DFT results

| Compound | Space group | System | measured | Method | Remark | Result |
|---|---|---|---|---|---|---|
| BaPdBiO6 | P312, no. 149 | - | - | r2SCAN meta-GGA | - | enthalpy of formation -1.22 eV/atom |
| Ti2TaMoC3 | P-1 | - | - | HSE06 hybrid DFT | - | computed energy gap 0.00 eV |
| SiO2 (silicon dioxide) | I4_1/amd, no. 141 | - | SiO2 (amorphous, fused silica): band gap 9.0 eV (298 K) | DD-RSH-CAM | - | computed energy gap 11.83 eV |
| VCrP8 | C2, no. 5 | - | - | DFT (PBEsol) | - | volume 14.9 Å3/atom |
| Sc4IrAu2Zn | R-3m | - | - | BEEF-vdW | - | density of states within about 0.2 eV of the Fermi energy 0.747 states/eV per atom |
| GeSi13 | Cm, no. 8 | uniaxial strain ε = +1.6% along [010] | - | DFT-LDA | - | electron band mass 0.27 m_0 |
| K2LiP | Cmcm, no. 63 | - | - | DFT-LDA | - | computed energy gap 0.86 eV |
| Zr3AlN | Cmcm, no. 63 | uniaxial strain ε = +3% along [010] | Zr3AlN (Cmcm): a = 3.369, b = 11.498, c = 8.982 Å (single crystal, single-crystal X-ray diffraction, on the paper's own axes) | r2SCAN meta-GGA | - | lattice parameter a 3.348 angstrom; b 11.89 angstrom; lattice parameter c 8.915 angstrom; volumetric mass density 5.887 g/cc; average distance from each atom to its closest neighbor 2.401 angstrom; shortest N–X distance (X in the first shell) 2.272 angstrom |
| LaMn2GeSi | I4mm, no. 107 | biaxial ε_∥ = +1.5%, (001) plane | - | MS-PBEl | - | density of states within about 0.2 eV of the Fermi energy 0.622 states/eV per atom; spin polarisation of the electronic states near the Fermi level -47.94 %; max. atomic spin moment m_s 2.375 Bohr magnetons; energy relative to the unstrained structure 4.783 meV/atom; mean in-plane normal stress in the tension-positive convention 3.096 GPa |
| SnCd4S3Se2 | R3m, no. 160 | - | - | r2SCAN meta-GGA | - | computed energy gap 0.98 eV |
| Co4PtRh3 | R3m | at 5 GPa | - | DFT (PBEsol) | - | volume 12.2 Å3/atom |
| Co2Ni3Pd3 | P2/m | - | - | BEEF-vdW | - | computed energy gap 0.00 eV |
| tetragonal silver thiogallate | - | biaxial ε_∥ = +1.6%, (100) plane | unstrained AgGaS2 (I-42d): volume 21.30 Å³/atom (diffraction) | HSE06 hybrid DFT | - | volume 22.0 Å3/atom |
| Co3CuAl4 | Pmmm, no. 47 | - | - | DFT (PBEsol) | - | net spin moment 0.05 Bohr magnetons per atom |
| GaNbO4 | P1 | P1 order with 59% unlike pairs | GaNbO4 (C2): volume 12.59 Å³/atom (diffraction) | DFT (PBEsol) | doubtful: it relaxed to a cell whose proportions differ from the given one's by over 8% | volume 12.7 Å3/atom |
| PbZn7O8 | P3m1 | - | - | DFT-LDA | - | reciprocal of the direction-averaged inverse hole effective mass 2.714 m_0 |
| NiO (nickel(II) oxide) | - | 2D slab | - | DFT (PBEsol) | - | net spin moment 0.53 Bohr magnetons per atom |
| K2LiScBr6 | I4/m, no. 87 | biaxial ε_∥ = -0.75%, (001) plane | - | r2SCAN0 | - | computed energy gap 5.64 eV |
| C4H10N4O2 | P2_1/c, no. 14 | - | - | HSE06+D3 | - | computed lowest direct bandgap 5.905 eV |
| BaLaCuS2Te | Cmcm | - | - | DFT (PBEsol) | - | enthalpy of formation -1.58 eV/atom |
| LaAuZn2Si | Imm2, no. 44 | uniaxial strain ε = -2.4% along [100] | - | r2SCAN meta-GGA | - | d_max from Au to its first coordination shell 2.601 angstrom; average lateral strain 0.751 % |
| TlAgPtF6 | P312, no. 149 | - | - | DFT (PBEsol) | - | lowest ω_opt(Γ) (< 0 if imaginary) 18.96 cm-1; average ε_∞ 3.203; long-wavelength index of refraction (isotropic average) 1.790 |
| Sc6AsP2Sb3 | C2/m | -0.5% biaxial strain in the (010) plane | - | r2SCAN meta-GGA | - | lattice parameter a 6.792 angstrom; b 11.86 angstrom; lattice parameter c 6.949 angstrom; volumetric mass density 4.844 g/cc; average distance from each atom to its closest neighbor 2.742 angstrom; shortest P–X distance (X in the first shell) 2.686 angstrom |
| C6H4F8N2O6 | P-1, no. 2 | at a pressure of 0.5 GPa | - | r2SCAN+rVV10 | - | computed energy gap 4.73 eV |
| ordered Mg0.4Zn0.6S0.2Se0.8 | R3m, no. 160 | biaxial ε_∥ = +1.5%, (10-10) plane | - | HSE06 hybrid DFT | - | computed energy gap 2.54 eV |
| Sb2S2Se | R3m | - | Sb2S2Se (alloy, Pnma): band gap 1.42 eV (film, optical transmission) | rev-vdW-DF2 | - | computed energy gap 0.31 eV |
| LiO2I | Cmcm, no. 63 | - | - | r2SCAN+D3(BJ) | - | reciprocal of the direction-averaged inverse hole effective mass 3.215 m_0 |
| Cs2InSb | P21/m | -0.5% uniaxial strain along [010] | - | PET-OMAD-S (machine-learned potential) | - | energy relative to the unstrained structure 0.086 meV/atom; uniaxial normal stress (compression negative) -0.116 GPa |
| NbMnPd6 | P4/mmm, no. 123 | - | - | PBEsol+SOC | - | density of states within about 0.2 eV of the Fermi energy 0.357 states/eV per atom; max. atomic spin moment m_s 3.943 Bohr magnetons; magnitude of the largest atomic orbital magnetic moment 0.012 Bohr magnetons |
| Mg2CoZn3 | R-3m, no. 166 | - | - | AM05 | doubtful: it includes the strain energy of another functional's geometry | enthalpy of formation -0.15 eV/atom |
| C12H16NiO2S8 | P-1, no. 2 | - | - | rVV10 | doubtful | reciprocal of the direction-averaged inverse hole effective mass 1.744 m_0 |
| scheelite lutetium niobate | I4_1/a, no. 88 | - | - | r2SCAN+D3(BJ) | without LO-TO splitting | highest Γ-point phonon frequency 802 cm-1 |